Simulation summary

| formula | symmetry | case | functional | remark | result | experiment |
|---|---|---|---|---|---|---|
| HfTi3 | Imm2 | - | GGA-PBEsol | - | density of states within about 0.4 eV of the Fermi level 1.234 states/eV per atom | - |
| AgI-IV | - | free-standing 2D crystal, 3 ML | PBE+D4 | - | cleavage energy 0.32 J/m2 | - |
| ZrHf2Se5Te | Cm, no. 8 | free-standing 2D crystal, number of layers: 1 | LDA | doubtful | density of states within about 0.2 eV of the Fermi level 0.109 states/eV per atom | - |
| HfTaNbC3 | Imm2 | (010) surface, 9.0 Å film | r²SCAN | - | density of states within about 0.2 eV of the Fermi level 0.226 states/eV per atom | - |
| Co | - | (0001) surface slab, about 8 Å thick, with palladium in place of the outermost cobalt | GGA-PBE | - | work function 5.01 eV | - |
| Ga2SeS | P3m1 | sheet, 2 layers | PBE+D3(BJ) | - | mean distance to the nearest neighbour 2.419 Å; height between the outermost atoms 12.57 Å; mean spacing of the layers 7.825 Å | - |
| ordered Sn0.5Si0.5O2 | P-421m, no. 113 | niobium substitutional on tin, on 1 of 4 sublattice sites | GGA-PBE | doubtful: it includes the strain energy of another functional's geometry | substitution energy -2.52 eV | - |
| TaVC2(10-10) | R-3m, no. 166 | t_film = 4.4 Å | GGA-PBE | - | surface energy 3.51 J/m2 | - |
| rock-salt LiH | - | - | r²SCAN | - | computed band gap 3.63 eV | - |
| ordered As2S1.5Se1.5 | Cm, no. 8 | free-standing 2D crystal, 3 ML | PBE0@PBE | doubtful | electron affinity 3.71 eV | - |
| Si2CGe(100) | Pmn21, no. 31 | t_film = 6.8 Å | GGA-PBEsol | - | surface energy 1.26 J/m2 | - |
| Zr2TiN3 | P-3m1 | - | GGA-PBEsol | - | energy of formation -1.93 eV/atom | - |
| W2S3Se | Pmc21 | sheet, 1 layer | HSEsol | - | computed band gap 2.38 eV | - |
| Al2NP | R3m | Ge substituting for P, 7.69% Ge | GGA-PBE | - | lattice constant a 3.448 Å; lattice constant c 17.71 Å; mean distance from the doped site to its 4 nearest neighbours 2.384 Å; change in volume per atom -0.571 % | - |
| ordered Ag2MgGeTe3.5S0.5 | P1, no. 1 | - | PET-MAD-S 1.6+D3(BJ) (machine-learned potential) | - | energy of formation -0.34 eV/atom | - |
| Al2GaLi3O6(100) | C2/m, no. 12 | t_film = 4.3 Å | SevenNet-0 (machine-learned potential) | - | surface energy 1.72 J/m2 | - |
| ScLiO2 | I41/amd, no. 141 | neutral scandium vacancy, 32 atoms per supercell | GGA-PBEsol | - | mean outward shift of the defect site's first shell of neighbours 0.111 Å; largest shift of a host atom 0.289 Å | - |
| MoPtTe4 | P-6m2, no. 187 | neutral tellurium vacancy (next to 3 Mo), 24 atoms per supercell | rev-vdW-DF2 | - | mean outward shift of the defect site's first shell of neighbours -0.003 Å; largest shift of a host atom 0.053 Å | - |
| Ge5SiN8 | I-4 | Bi substituting for Ge (site 2 of 2), 20% Bi | GGA-PBE | doubtful | net spin moment of the cell 0.108 μB; largest spin moment on one atom 0.016 μB | - |
| Pb5S3SeTe | R3m | (11-20) surface, 8.6 Å film | LDA | - | ionization energy 4.90 eV | - |
| SnPbLa2O6 | R-3, no. 148 | - | AM05 | - | computed widest gap near the Fermi level 2.633 eV; computed gap between filled and empty levels 2.633 eV | - |
| ZnRh2O4 | Fd-3m | - | SevenNet-l3i5 (machine-learned potential) | - | volume 11.6 Å³/atom | volume 11.12 Å³/atom (diffraction) |
| Rh2O3(II)-type In2O3(010) | - | t_film = 5.6 Å | MACE-MPA-0 (machine-learned potential) | - | surface energy 1.21 J/m2 | - |
| ordered GaSe0.625Te0.25S0.125 | - | free-standing 2D crystal | PBEsol+D3(BJ) | - | electron affinity 3.76 eV | - |
| ordered Mg0.5Cd0.5ZnSnO4 | Pm, no. 6 | - | GGA-PBE | - | mean electron mass 0.21 m_e | - |
| NiVF(11-20) | R3m, no. 160 | t_film = 5.2 Å | GGA-PBE | - | surface energy 1.18 J/m2 | - |
| InCuRuCr(110) | P4mm, no. 99 | t_film = 4.5 Å | PET-OMat-S (machine-learned potential) | not the ground state; doubtful: the cells may differ in a second way, such as a distortion that only some of them made, so their differences needn't come from the stated change | surface energy 1.09 J/m2 | - |
| Zn2MgO3 | P1, no. 1 | neutral oxygen vacancy (site 2 of 6), 24-atom host supercell, chemical potentials taken from the elemental phases | MACE-MPA-0 (machine-learned potential) | - | defect formation energy 4.55 eV | - |
| NiCo2Si6 | P-3m1, no. 164 | - | GGA-PBEsol | - | lattice constant a 3.757 Å; lattice constant c 9.262 Å; density 5.062 g/cm³; mean distance to the nearest neighbour 2.283 Å; shortest distance between two atoms 2.264 Å | - |
| MnFeNi | I4mm | - | MACE-MPA-0 (machine-learned potential) | - | bulk modulus 112 GPa | - |
| PdCoFe(100) | I4mm, no. 107 | t_film = 4.3 Å | PET-OMat-S (machine-learned potential) | - | surface energy 1.89 J/m2 | - |
| Rh3Te4(001) | C2/m, no. 12 | t_film = 17.8 Å | PW91 | - | computed band gap 0.00 eV | bulk Rh3Te4 (Cr3S4 type, C2/m): band gap 0 eV (metallic, no gap) |